Within PBE0@PBE, SiO2 (silica) in P1 is found to have a calculated largest spacing between adjacent energy levels near the Fermi level of 8.347 eV and a calculated energy separation between the highest filled and lowest empty states of 8.347 eV. Experiment gives SiO2 (quartz, P3121) a band gap of 9.0 eV (approximate).

P-site S (S_P) (8-fold site) in Sr3P4 in Cc (1 out of 16) was studied in DFT (PBEsol) (remark: doubtful), where its calculated largest spacing between adjacent energy levels near the Fermi level equals 0.312 eV.

A neutral Zr interstitial in HfZr2TiO8 in I-4 (24-atom cell) was studied in HSEsol, where its calculated largest spacing between adjacent energy levels near the Fermi level equals 2.895 eV and its calculated energy separation between the highest filled and lowest empty states equals 0.505 eV.

ordered Sn0.125Si0.875 in I-42m was studied in DFT (PBEsol), where its calculated largest spacing between adjacent energy levels near the Fermi level equals 0.349 eV and its calculated energy separation between the highest filled and lowest empty states equals 0.349 eV.

Neutral As on the In site (As_In) (next to 4 P) in In3P2As in I-4m2 (30 atoms/cell) was studied in HSE06@PBE, where its calculated largest spacing between adjacent energy levels near the Fermi level equals 0.770 eV and its calculated energy separation between the highest filled and lowest empty states equals 0.770 eV.

Within PBEsol+D3(BJ), a neutral vacant Ga site (Va_Ga) (site 5 of 5) in InGa5N6 in Cm (36 atoms/cell) is found to have a calculated largest spacing between adjacent energy levels near the Fermi level of 0.839 eV and a calculated energy separation between the highest filled and lowest empty states of 0.000 eV.

Within DFT (r2SCAN), a neutral Si-on-Ge antisite in Zn2SiGeAs4 in I-4 (40-atom cell) is found to have a calculated largest spacing between adjacent energy levels near the Fermi level of 1.082 eV and a calculated energy separation between the highest filled and lowest empty states of 1.082 eV.

YScAl2N4 in R-3m was studied in hybrid DFT (HSE06), where its calculated largest spacing between adjacent energy levels near the Fermi level equals 1.628 eV and its calculated energy separation between the highest filled and lowest empty states equals 1.628 eV.

Within DFT (r2SCAN), InAl2N3 in Cm is found to have a calculated largest spacing between adjacent energy levels near the Fermi level of 2.159 eV and a calculated energy separation between the highest filled and lowest empty states of 2.159 eV.

ordered Sc0.5Ga0.5N in R-3m was studied in DFT (PBEsol), where its calculated largest spacing between adjacent energy levels near the Fermi level equals 1.382 eV and its calculated energy separation between the highest filled and lowest empty states equals 1.382 eV.

NaLiCr2O4 in P-1 was studied in HSEsol, where its calculated largest spacing between adjacent energy levels near the Fermi level equals 4.442 eV, its calculated energy separation between the highest filled and lowest empty states equals 4.442 eV and its highest spin moment of any atom equals 2.455 μ_B.

ordered SnS0.8Se1.2 in P-3m1 was studied in PBE+D3(BJ), where its calculated largest spacing between adjacent energy levels near the Fermi level equals 0.444 eV and its calculated energy separation between the highest filled and lowest empty states equals 0.444 eV. Measurements on SnS0.8Se1.2 (alloy, P-3m1) find a band gap of 1.53 eV (300 K, piezoreflectance).

A neutral O interstitial in ZnCr2O4 in I41/amd (28-atom cell) was studied in hybrid DFT (HSE06), where its calculated largest spacing between adjacent energy levels near the Fermi level equals 4.110 eV, its calculated energy separation between the highest filled and lowest empty states equals 4.110 eV, its total spin moment per cell equals 0.000 μ_B and its highest spin moment of any atom equals 2.890 μ_B.

Within DFT (PBEsol), K2NiF4-type Sr2MnO4 is found to have a calculated largest spacing between adjacent energy levels near the Fermi level of 0.580 eV and a calculated energy separation between the highest filled and lowest empty states of 0.580 eV.

CaCN2 (calcium cyanamide) in R-3m was studied in PBE0, where its calculated largest spacing between adjacent energy levels near the Fermi level equals 5.550 eV and its calculated energy separation between the highest filled and lowest empty states equals 5.550 eV.

ordered CdS0.5Se0.5 in P3m1 was studied in rSCAN, where its calculated largest spacing between adjacent energy levels near the Fermi level equals 1.129 eV and its calculated energy separation between the highest filled and lowest empty states equals 1.129 eV.